Simulation summary

HSE06 run on Lu4S3O4 (Amm2) finished: computed band gap = 2.99 eV
HSE06 run on MgSeO (No. 198) finished: computed band gap = 2.52 eV
HSE06 run on WP2 (Cmc21), -1% biaxial strain in the (100) plane finished: computed band gap = 0.00 eV [experimental value: unstrained WP2 (Cmc21): band gap = 0 eV (a metal, no gap)]
PBEsol run on BaLuO6I (P312), +2% biaxial strain in the (0001) plane finished: computed band gap = 2.05 eV
LDA run on zinc telluride (ZnTe) (No. 156) finished: computed band gap = 0.98 eV [experimental value: ZnTe (phase not stated): band gap = 2.26 eV (300 K, direct; zincblende and wurtzite not distinguished)]
HSE06 run on Sr4P2ClBr (No. 10) finished: computed band gap = 2.24 eV
HLE17 run on ZrSi2C3 (No. 44), uniaxially strained by +3% along [010], zero transverse strain finished: computed band gap = 1.02 eV
PBEsol run on titanium(II) sulfide (TiS) (No. 62), lattice parameters set to TiSe values finished: computed band gap = 0.00 eV
MS1 run on GaIr2Ta (No. 139) finished: computed band gap = 0.00 eV
PBEsol run on ZnAg2Ni2 (No. 139) finished: computed band gap = 0.00 eV
HSE06 run on WVGe2Si2 (No. 99) finished: computed band gap = 0.00 eV
HSE06 run on Ga2NbTi (No. 123) finished: computed band gap = 0.00 eV
HSE06 run on MgO (P3m1) finished: computed band gap = 5.22 eV [experimental value: MgO (Fm-3m): band gap = 7.77 eV]
HSE12s run on AlGaMn (No. 131) finished: computed band gap = 0.00 eV
HSE06 run on Zr2ScAl (No. 99) finished: computed band gap = 0.00 eV
PBE0-1/3 run on MnTe (Cmc21), +1.6% uniaxial strain along [100] finished: computed band gap = 4.33 eV [experimental value: unstrained MnTe (hexagonal, P63/mmc): optical gap = 1.25 eV (300 K, optical absorption and reflection)]
HSE06 run on Hg3ZnTe4 (No. 38) finished: computed band gap = 0.38 eV
PBEsol run on BiInS3 (P21/m), -0.8% biaxial strain in the (010) plane finished: computed band gap = 1.15 eV [experimental value: BiInS3 (Pnma): band gap = 1.3 eV (film, 500 nm, optical absorption)]
sX-LDA run on magnesium cyanamide (MgCN2) (No. 166), uniaxially strained by -1.6% along [11-20] finished: computed band gap = 4.59 eV
HSE06 run on GaNi2Pt (No. 119) finished: computed band gap = 0.00 eV
PBE0 run on Mg2SO (Cmmm), +1.8% shear strain between [010] and [100] finished: computed band gap = 4.00 eV
r2SCAN+rVV10 run on La2NiSn3 (Pmm2) finished: computed band gap = 0.00 eV
HSE06+D3(BJ) run on MoTaS3Se (No. 156) finished: computed band gap = 0.00 eV
HSEsol run on fcc calcium (No. 225), uniaxially strained by +1.5% along [111] finished: computed band gap = 0.00 eV [experimental value: unstrained Ca (fcc, Fm-3m): band gap = 0 eV (a metal, no gap)]
WC run on cubic perovskite BZO finished: computed band gap = 3.15 eV [experimental value: band gap = 5.3 eV (cubic perovskite)]
B3PW91 run on Al2BAs3 (No. 156), +1% biaxial strain parallel to (0001) finished: computed band gap = 1.54 eV
GAM run on Nb3Co4Zn (R-3m) finished: computed band gap = 0.00 eV
LMBJ run on CaSnO3 (Cmcm), +1% uniaxial strain along [100] finished: computed band gap = 4.55 eV [experimental value: unstrained CaSnO3 (orthorhombic perovskite, Pnma): band gap = 4.4 eV]
HSE06 run on MgZnSe2 (R3m), -3.6% biaxial strain in the (0001) plane finished: computed band gap = 2.80 eV
HSE06 run on TlBaSCl (No. 160) finished: computed band gap = 3.46 eV
PBEsol run on BaHgIn3 (I-4m2) finished: computed band gap = 0.00 eV
r2SCANh run on B2Al4P5As (P3m1), +0.75% biaxial strain in the (0001) plane finished: computed band gap = 1.51 eV